Simulation summary

Q: What does DFT-PBEsol give for InGaN2 [Pmc21] (-1.5% uniaxial strain along [010])?
A: The cell volume per atom is 13.2 Å³ per atom.

Q: What does PET-OMat-S (machine-learned potential) give for Co1 Fe1 Ni5 Pt1 [P4/mmm] (-1.2% axial strain in the [110] direction)?
A: The cell volume per atom is 11.5 Å³ per atom.

Q: What does PET-OMat-S+D3(BJ) (machine-learned potential) give for CdHgCl2Br2 [P21/m]?
A: The cell volume per atom is 27.9 Å³ per atom.

Q: What does DFT (r2SCAN) give for Ta1 Ti1 W2 [Cmm2]?
A: The cell volume per atom is 16.6 Å³ per atom.

Q: What does PBE+D3(BJ) give for S1 Te1 W1 [P-6m2] (+2.4% (0001) biaxial strain)?
A: The cell volume per atom is 21.3 Å³ per atom.

Task: estimate the LAK result for ordered Si0.5Ge0.5O2 [Cmmm].
Answer: cell volume per atom 8.6 Å³ per atom

Task: estimate the DFT-PBE result for ordered Mg0.25Cd0.75S0.375Se0.625 [Cm] (+1% (001) biaxial strain).
Answer: cell volume per atom 27.9 Å³ per atom

Task: estimate the r2SCAN+rVV10 result for Na2 Nb1 O6 Sb1 [R-3].
Answer: cell volume per atom 11.7 Å³ per atom

Q: What does DFT (r2SCAN) give for SiSn [P63mc]?
A: The cell volume per atom is 27.2 Å³ per atom.

As measured, unstrained SnO2 (P42/mnm) has a volume of 11.92 Å³/atom (diffraction).
Q: What does rigid-ion Morse (force field) give for rutile SnO2 [P42/mnm] (+3% uniaxial strain along [001])?
A: The cell volume per atom is 12.1 Å³ per atom.

Q: What does SevenNet-0 (machine-learned potential) give for Ge7 Ni7 Pt1 Si1 [Cm]?
A: The cell volume per atom is 13.8 Å³ per atom.

When Cu2O (Pn-3m) is measured, the volume is 12.97 Å³/atom (diffraction).
Q: What does MS2 give for Cu2O [Pn-3m]?
A: The cell volume per atom is 12.8 Å³ per atom.

Q: What does PET-MAD-S 1.6 (machine-learned potential) give for perovskite SrTaNO2 (-1.2% (001) biaxial strain)?
A: The cell volume per atom is 12.7 Å³ per atom.

Q: What does MACE-MPA-0 (machine-learned potential) give for ordered Cd0.25Zn0.75 [Pmm2]?
A: The cell volume per atom is 17.0 Å³ per atom.

Q: What does DFT-PBE give for Al8 Pt1 Rh2 Ru1 [C2/m]?
A: The cell volume per atom is 17.2 Å³ per atom.

Task: estimate the rigid-ion Morse (force field) result for ordered Sn0.25Ge0.25Si0.5O2 [Pm].
Answer: cell volume per atom 9.5 Å³ per atom

Task: estimate the PET-OMAD-S (machine-learned potential) result for ordered Cs0.5Na0.5Cl0.5I0.5 [R3m].
Answer: cell volume per atom 36.4 Å³ per atom

Q: What does RPBE give for Sn2O [P-3m1]?
A: The cell volume per atom is 20.8 Å³ per atom.

Q: What does SevenNet-0 (machine-learned potential) give for Zr2NbN3 [I4/mmm]?
A: The cell volume per atom is 12.0 Å³ per atom.

Q: What does DFT-PBE give for ordered Cd0.5Zn0.5S [P3m1]?
A: The cell volume per atom is 23.1 Å³ per atom.

Q: What does DFT (r2SCAN) give for ZnSiP2 [Fdd2]?
A: The cell volume per atom is 18.9 Å³ per atom.

Q: What does rev-vdW-DF2 give for Mg1 O2 Pb1 [P4mm]?
A: The cell volume per atom is 17.5 Å³ per atom.

Measurements on TiSi2 (Fddd) at ambient pressure find a volume of 14.14 Å³/atom (diffraction).
Task: estimate the PW91 result for C54 TiSi2 [Fddd] (at 4.5 GPa).
Answer: cell volume per atom 13.8 Å³ per atom

Q: What does PET-OMat-S (machine-learned potential) give for O4 Ru1 V1 [Cmmm] (under 5 GPa) (remark: doubtful: it relaxed to a cell whose proportions differ from the given one's by over 8%)?
A: The cell volume per atom is 10.3 Å³ per atom.

In the lab, TiH2 (I4/mmm) shows a volume of 7.25 Å³/atom (diffraction).
Q: What does PET-OMAD-S (machine-learned potential) give for ε-titanium(II) hydride?
A: The cell volume per atom is 7.0 Å³ per atom.

When LiGaS2 (Pna21) is measured, the volume is 20.01 Å³/atom (diffraction).
Task: estimate the DFT-PBEsol result for LiGaS2 [P-4m2].
Answer: cell volume per atom 19.8 Å³ per atom

Task: estimate the DFT-PBEsol result for MgInAlO4 [Imma] (+1% uniaxial strain along [001]).
Answer: cell volume per atom 11.2 Å³ per atom

Q: What does DFT-PBEsol give for BaSrSi4 [I-4m2] (+0.75% biaxial strain in the (001) plane)?
A: The cell volume per atom is 23.8 Å³ per atom.

Measurements on unstrained K2SiF6 (Fm-3m) find a volume of 14.99 Å³/atom (diffraction).
Task: estimate the DFT (r2SCAN) result for hieratite (potassium silicofluoride) (+3% axial strain in the [111] direction).
Answer: cell volume per atom 14.6 Å³ per atom

Experimentally, TiO2 (P42/mnm) has a volume of 10.38 Å³/atom (diffraction).
Task: estimate the DFT-PBE result for TiO2 (titanium(IV) oxide) [P4_2/nmc].
Answer: cell volume per atom 10.2 Å³ per atom

Task: estimate the DFT-PBEsol result for ordered Ba0.5Ca0.5NbO3 [P4/mmm].
Answer: cell volume per atom 13.0 Å³ per atom

As measured, ZnO (P63mc) has a volume of 11.90 Å³/atom (293 K, diffraction).
Q: What does DFT (LDA) give for rocksalt zinc monoxide?
A: The cell volume per atom is 9.4 Å³ per atom.